According to DFT-PBEsol, HfTiGe₂O₈ (space group I4̄) ((001) biaxial strain, ε∥ = +1.6%, ε⊥ = 0) has an absorption edge at α = 10 μm⁻¹ of 2.661 eV, a reflectance (589 nm) of 20.33 %, a 589 nm refractive index of 2.642, a 589 nm extinction coefficient of 0.000, a 193 nm refractive index of 1.992 and a 193 nm extinction coefficient of 1.201.

At the HISS level, C30H36Br2N2O4 (space group P-1) shows a computed minimum vertical band gap of 2.869 eV and a reciprocal of the direction-averaged inverse hole effective mass of 2.528 m_0.

According to DFT-r2SCAN, CdZrN₂ (space group P3m1) (using the ZnZrN₂ cell parameters) has an average electron effective mass of 0.43 m_0.

At the r²SCAN+D3(BJ) level, SnPt₃S₈ (space group P3̄m1) shows a computed energy band gap of 0.73 eV.

According to PET-OMat-S (machine-learned potential), TiW6Al (space group R-3m) (remark: without LO-TO splitting) has a maximum zone-center phonon frequency (no LO-TO splitting) of 308 cm-1.

At the WC level, A15 Ti3Ir (space group Pm-3n) shows a computed energy band gap of 0.00 eV. In the lab, it shows a band gap of 0 eV (A15, a metal, no gap).

At the rev-vdW-DF2 level, Ta₄SeS₁₁ (space group Pm) ((010) biaxial strain, ε∥ = +2%, ε⊥ = 0) shows a DOS within ~0.4 eV of EF of 0.208 states/eV per atom, an energy relative to the unstrained structure of 5.253 meV atom⁻¹ and an average in-plane normal stress (+ tensile, − compressive) of 2.096 GPa.

At the SevenNet-0 (machine-learned potential) level, Cs₄SrCaMg₂Bi₄ (space group C2) (remark: doubtful: it relaxed to a cell whose proportions differ from the given one's by over 8%) shows a mean atomic volume of 44.6 Å3/atom.

According to DFT-r2SCAN, Sc₂Hf₂CoIrCu₂ (space group P4̄m2) (biaxially strained by +3% in the (100) plane) has a mean atomic volume of 16.9 Å3/atom.

According to MACE-MPA-0 (machine-learned potential), InAl₃N₃As (space group P3m1) has a mean atomic volume of 14.4 Å3/atom.

According to r²SCAN+D3(BJ), In₂Si₄O₁₁ (space group P1̄) has an average electron effective mass of 0.60 m_0.

According to DFT-PBEsol, HfZr₄N₅ (space group I4/mmm) (biaxially strained by +1.2% in the (001) plane) has a mean atomic volume of 11.9 Å3/atom.

At the r²SCAN+rVV10 level, Co₂Cu₅Ni₅ (space group C2/m) shows a DOS within ~0.4 eV of EF of 0.842 states/eV per atom, a spin polarization near the Fermi level of -60.29 % and a maximum atom-resolved spin moment of 2.047 μ_B.

According to PET-MAD-S 1.6 (machine-learned potential), BaSbAs2 (space group C2/m) (at 4 GPa) has a mean atomic volume of 27.6 Å3/atom.

At the PET-OMAD-S (machine-learned potential) level, Ruddlesden-Popper barium orthostannate (+1% uniaxial deformation along [110]) shows a mean atomic volume of 16.4 Å3/atom. Measurements on unstrained Ba2SnO4 (I4/mmm) find a volume of 16.17 Å³/atom (diffraction).

According to DFT-r2SCAN, V2Sn (space group I4/mmm) (+3% biaxial strain in the (001) plane) has a lattice parameter along the a axis of 3.355 Å, a c-axis length of 8.623 Å, a mass density of 7.547 g/cm³, a mean nearest-neighbour distance of 2.691 Å, a minimum first-shell distance around Sn of 2.756 Å and a longest Sn–neighbour distance in the first coordination sphere of 2.837 Å.